Simulation summary

## Zr₂RuSi (space group P6₃/mmc)
r²SCAN results
volume: 18.9 Å³ per atom

## Al₃NP₂ (space group P3m1), +0.8% biaxial strain in the (11-20) plane
PBEsol+D3(BJ) results
volume: 16.8 Å³ per atom

## rock-salt NbC (space group Fm-3m)
r²SCAN results
volume: 11.3 Å³ per atom
experimental value: volume 11.16 Å³/atom (diffraction)

## wurtzite indium nitride, at 15 GPa
PBEsol+D3(BJ) results
volume: 14.2 Å³ per atom
experimental value: InN (P63mc) at ambient pressure: volume 15.39 Å³/atom (diffraction)

## Ga₄Sb₃As (space group P-43m)
PBEsol results
volume: 27.1 Å³ per atom

## rock-salt lanthanum antimonide
PBEsol results
volume: 33.6 Å³ per atom
experimental value: volume 34.35 Å³/atom (diffraction)

## B20 PtAl (space group P2₁3)
PBEsol results
volume: 14.4 Å³ per atom

## rock-salt scandium monosulfide (space group Fm-3m)
r²SCAN results
volume: 17.7 Å³ per atom
experimental value: volume 17.23 Å³/atom (diffraction)

## B3 aluminum antimonide
PBE+SOC results
volume: 30.3 Å³ per atom
experimental value: volume 28.86 Å³/atom (diffraction)

## wurtzite zinc telluride
optB86b-vdW results
volume: 28.8 Å³ per atom
experimental value: volume 27.59 Å³/atom (diffraction)

## VFeP (space group F-43m)
rSCAN results
volume: 12.5 Å³ per atom

## MoW₂ (space group P-3m1)
PBEsol results
volume: 15.6 Å³ per atom